| Formula | Space group | System | Method | Remark | Result | lab value |
|---|---|---|---|---|---|---|
| Sr2CdO3 | P-3m1 | (10-10) surface, 15.4 Å film | DFT (PBEsol) | doubtful: the cells may differ in a second way, such as a distortion that only some of them made, so their differences needn't come from the stated change | conduction band minimum below the vacuum level 2.24 eV | - |
| AlB2-type tantalum diboride | P6/mmm, No. 191 | (10$\bar{1}$1) facet, 16.6 Å thick | HISS | doubtful: it includes the strain energy of another functional's geometry | surface formation energy 1.68 J/m^2 | - |
| Cu2ZnSiSe4 | Pmn21 | - | r²SCAN+SOC | - | computed maximum bandgap in the neighbourhood of the Fermi energy 0.903 eV; computed HOMO-LUMO energy gap ΔE$_{HL}$ 0.903 eV | band gap = 2.2 eV (orthorhombic, wurtzite-derived) |
| Mo6SnSe8 | R-3 | neutral Mo vacancy, 30-atom cell | r2SCAN meta-GGA | - | electronic density of states near the Fermi level (within about 0.4 eV) 0.436 states/eV per atom | - |
| Zr2TiAl3 | P63/mmc | neutral Zr-on-Al antisite, 36-atom cell, from the pure elements | MACE-MPA-0 (machine-learned potential) | - | defect formation enthalpy ΔH$_{f}$ 1.38 eV | - |
| tetragonal Ba$_{2}$ScPd$_{4}$Sn$_{3}$ | P$\bar{4}$m2, No. 115 | neutral scandium-on-palladium antisite defect (site 3 of 3), 30-atom simulation cell, with respect to the elemental phases | r²SCAN+SOC | doubtful: it includes the strain energy of another functional's geometry | defect formation enthalpy ΔH$_{f}$ 2.07 eV | - |
| beta-molybdenum digermanide | - | gold on the germanium site, 1 of 18 replaced | r²SCAN+rVV10 | - | substitutional energy 1.89 eV | - |
| BaMnP | P4/nmm | (100) surface, 9.4 Å film | MS1 | doubtful: it includes the strain energy of another functional's geometry | surface formation energy 0.82 J/m^2 | - |
| cubic vanadium metal | Fd$\bar{3}$m, No. 227 | (001) facet, 4.6 Å thick | r2SCAN meta-GGA | - | surface formation energy 2.95 J/m^2 | V (bcc, Im-3m): mean surface energy = 2.5 J/m² |
| trigonal Ti$_{2}$NbRu$_{6}$Al$_{3}$ | P$\bar{3}$m1, No. 164 | neutral aluminum-on-ruthenium antisite defect (next to 4 Al, 1 Nb and 3 Ti), 36-atom simulation cell, with respect to the elemental phases | MACE-MPA-0 (machine-learned potential) | - | defect formation enthalpy ΔH$_{f}$ 0.75 eV | - |
| KAs4O6Br | P6/mmm | - | HSE06 hybrid DFT | - | lattice parameter along the a axis 5.263 Å; unit-cell edge length c 9.245 Å | a = 5.26, c = 8.97 Å (diffraction) |
| orthorhombic MnFe$_{2}$Co$_{2}$ | Fmmm, No. 69 | - | PBEsol+DMFT | - | largest lasting magnetic moment of any d shell in the paramagnetic regime 2.866 μ_B; max. instantaneous d moment 3.247 μ_B | - |
| Ta3TiC2Sn2 | P3m1 | (11-20) surface, 4.8 Å film | HSE06 hybrid DFT | - | computed E$_{g}$ 0.00 eV | - |
| tetragonal Ti$_{2}$Co$_{2}$Cu | P4/mbm, No. 127 | (100) facet, 10.0 Å thick | HISS | doubtful: it includes the strain energy of another functional's geometry | surface formation energy 2.43 J/m^2 | - |
| orthorhombic Y$_{2}$IrSi | Amm2, No. 38 | - | HSE06 hybrid DFT | - | electronic density of states near the Fermi level (within about 0.2 eV) 0.518 states/eV per atom; ⟨v$_{F}$⟩ 3.887 10⁵ m/s | - |
| hexagonal TiRh$_{3}$ | P6$_{3}$/mmc, No. 194 | (10$\bar{1}$1) facet, 9.5 Å thick | HSE06 hybrid DFT | - | electronic density of states near the Fermi level (within about 0.2 eV) 0.569 states/eV per atom | - |
| orthorhombic NbPdSi | Pnma, No. 62 | (110) facet, 9.7 Å thick | DFT (PBEsol) | - | WF 4.29 eV | - |
| trigonal Ge$_{9}$Si$_{2}$C | P3m1, No. 156 | - | r2SCAN meta-GGA | - | lattice parameter along the a axis 3.855 Å; unit-cell edge length c 19.13 Å | - |
| Ba4In2O | I41/amd | Zn substituting for In, 1 in 8 | DFT (PBEsol) | - | substitutional energy 1.05 eV | - |
| trigonal YFe$_{2}$O$_{6}$ | P$\bar{3}$1m, No. 162 | - | SevenNet-l3i5 (machine-learned potential) | - | stiffness matrix element C44 55.19 GPa; max. Γ phonon freq. (computed cell) 535.2 cm-1; ν$_{VRH}$ 0.193; polycrystalline longitudinal sound velocity 5.290 km s⁻¹; transverse elastic wave velocity in the polycrystal 3.265 km s⁻¹; θ$_{D}$^el 473.6 K | - |
| zinc-blende GaP | F-43m | Zr substituting for Ga, 1 in 16 | HSE06 hybrid DFT | - | computed maximum bandgap in the neighbourhood of the Fermi energy 1.525 eV; computed HOMO-LUMO energy gap ΔE$_{HL}$ 0.000 eV; total spin moment m$_{s}$ of the cell 1 μ_B; largest local spin magnetic moment μ$_{spin}$ 0.472 μ_B | undoped GaP (F-43m): band gap = 2.26 eV (300 K) |
| tetragonal TaPtZn$_{2}$ | P4mm, No. 99 | (110) facet, 4.0 Å thick | HSE03+SOC | - | WF 4.40 eV | - |
| tetragonal ZrNi$_{2}$Cu | I4/mmm, No. 139 | (100) facet, 3.8 Å thick | HSE06 hybrid DFT | - | WF 3.70 eV | - |
| Ir5RhAl6 | Cmmm | (010) surface, 6.3 Å film | SevenNet-0 (machine-learned potential) | - | surface formation energy 1.92 J/m^2 | - |